{"compound": "Mo3Ru3Al5", "space_group": "Cm", "system": "+2.4% biaxial strain in the (001) plane", "method": "DFT-PBEsol", "longest distance from Ru to its first shell of neighbours [Å]": 2.905, "strain normal to the (001) plane [%]": -2.646}
{"compound": "otavite (cadmium carbonate)", "system": "(0001) in-plane biaxial strain of +1.5%", "method": "HSE06@PBE", "calculated smallest direct gap [eV]": 5.407}
{"compound": "Co8AlW2Ti", "space_group": "P3m1", "method": "DFT-PBEsol", "net magnetic moment [μB per atom]": 0.28}
{"compound": "nickel", "method": "DFT (LDA)", "net magnetic moment [μB per atom]": 0.59, "expt.": "saturation moment per atom = 0.606 μB (at absolute zero)"}
{"compound": "lutetium nickel borocarbide", "space_group": "I4/mmm", "system": "2 GPa", "method": "optB86b-vdW", "density of states within about 0.2 eV of the Fermi level [states/eV per atom]": 0.491}
{"compound": "Cd3SeTe2", "space_group": "P3m1", "method": "DFT-PBE", "lattice constant a [Å]": 4.583, "lattice constant c [Å]": 11.22, "density [g/cm³]": 5.464, "mean distance to the nearest neighbour [Å]": 2.772}
{"compound": "copper", "system": "7.5 GPa", "method": "rSCAN", "volume [Å³ per atom]": 11.1, "expt.": "Cu (Fm-3m) at ambient pressure: volume = 11.81 Å³/atom (diffraction)"}
{"compound": "B4 magnesia", "method": "DFT (LDA)", "energy relative to the rocksalt structure [meV/atom]": 138.8}
{"compound": "2H-CuGaO2", "space_group": "P63/mmc", "method": "DFT-PBEsol", "calculated smallest direct gap [eV]": 1.561, "expt.": "CuGaO2 (Pna21): band gap = 1.47 eV (powder, diffuse reflectance absorption edge)"}
{"compound": "PtRb2C2", "space_group": "P-3m1", "method": "DFT-r2SCAN", "formation energy [eV per atom]": -0.21}
{"compound": "As2Sb2Se3Te3", "space_group": "Cm", "method": "SevenNet-0+D3(BJ) (machine-learned potential)", "remark": "without LO-TO splitting", "highest zone-center phonon frequency [cm⁻¹]": 193}
{"compound": "Zn2Hg2CdS5", "space_group": "Imm2", "system": "(010) in-plane biaxial strain of +0.75%", "method": "DFT-PBE", "hole mass (harmonic mean over directions) [m_e]": 0.211, "energy relative to the unstrained cell [meV/atom]": 0.666, "mean in-plane stress, positive in tension [GPa]": 0.694}
{"compound": "platinum", "method": "rVV10", "density of states at the Fermi level [states/eV per atom]": 2.217, "mean Fermi velocity [10⁵ m/s]": 3.633, "shear modulus (Hill average) [GPa]": 48.32, "Young's modulus (Hill average) [GPa]": 135.3, "elastic constant C11 [GPa]": 276.4, "elastic constant C12 [GPa]": 200.9, "expt.": "shear modulus = 64 GPa (approximate, depends on sample preparation), Young's modulus = 168 GPa (isotropic), C11 = 347 GPa (cubic, single crystal, 298 K), C12 = 254 GPa (fcc)"}
{"compound": "antimony sulfide", "space_group": "Pnma", "system": "uniaxial ε_[010] = +1.5%, ε_⊥ = 0", "method": "PBE+D3(BJ)", "mean distance to the nearest neighbour [Å]": 2.543, "shortest distance from S to its first shell of neighbours [Å]": 2.498, "longest distance from S to its first shell of neighbours [Å]": 2.681}
{"compound": "RuTiSr2O6", "space_group": "I4/m", "system": "(001) in-plane biaxial strain of +2.4%", "method": "rev-vdW-DF2", "density of states within about 0.2 eV of the Fermi level [states/eV per atom]": 0.284, "spin polarisation near the Fermi level [%]": -62.95, "largest spin moment on one atom [μB]": 1.369}
{"compound": "NbTaLi2O6", "space_group": "R3", "method": "DFT-PBE", "volume [Å³ per atom]": 10.9}
{"compound": "rhombohedral potassium niobium oxide", "method": "DFT-PBEsol", "formation energy [eV per atom]": -2.65, "expt.": "KNbO3 (orthorhombic perovskite, Amm2): formation enthalpy = -1336 kJ/mol (powder, 298 K, oxide melt solution calorimetry with thermochemical cycle)"}
{"compound": "Hg2Pb3Se5", "space_group": "C2/m", "method": "vdW-DF-cx", "formation energy [eV per atom]": -0.45}
{"compound": "rock-salt rubidium bromide", "method": "DFT-PBE", "mean electronic relative permittivity": 2.458, "long-wavelength refractive index (mean over directions)": 1.568, "birefringence (extraordinary less ordinary index)": 0.000, "expt.": "electronic permittivity = 2.3 (square of refractive index), refractive index = 1.52 (at 10600 nm)"}
{"compound": "6H-silicon carbide", "space_group": "P6_3mc", "system": "+0.5% axial strain in the [11-20] direction", "method": "DFT-PBE", "hole mass (harmonic mean over directions) [m_e]": 0.619, "energy relative to the unstrained cell [meV/atom]": 0.368, "uniaxial stress, positive in tension [GPa]": 2.280, "expt.": "unstrained SiC (6H, P63mc): hole mass = 1 m_e (single overall value)"}
{"compound": "MoTiSe4", "space_group": "Pmma", "method": "PBE+D3(BJ)", "lattice constant a [Å]": 12.42, "lattice constant b [Å]": 3.329, "lattice constant c [Å]": 5.861, "density [g/cm³]": 6.298, "mean distance to the nearest neighbour [Å]": 2.529, "shortest distance from Ti to its first shell of neighbours [Å]": 2.530}
{"compound": "rock-salt InN", "space_group": "Fm-3m", "method": "CHGNet 0.3.0 (machine-learned potential)", "volume [Å³ per atom]": 13.2, "expt.": "InN (P63mc): volume = 15.39 Å³/atom (diffraction)"}
{"compound": "hcp zirconium", "system": "8 GPa", "method": "DFT-PBEsol", "density of states within about 0.2 eV of the Fermi level [states/eV per atom]": 0.998, "mean Fermi velocity [10⁵ m/s]": 3.688, "Drude plasma energy (mean over directions) [eV]": 4.670, "Drude plasma energy (in the basal plane) [eV]": 4.390, "Drude plasma energy (along c) [eV]": 5.184, "resistivity times mean free path, ρλ (mean over directions) [10⁻¹⁶ Ω m²]": 10.56}
{"compound": "PbSi7C8", "space_group": "P3m1", "system": "-0.75% uniaxial strain along [0001]", "method": "DFT (LDA)", "energy relative to the unstrained cell [meV/atom]": 1.009, "uniaxial stress, positive in tension [GPa]": -3.783}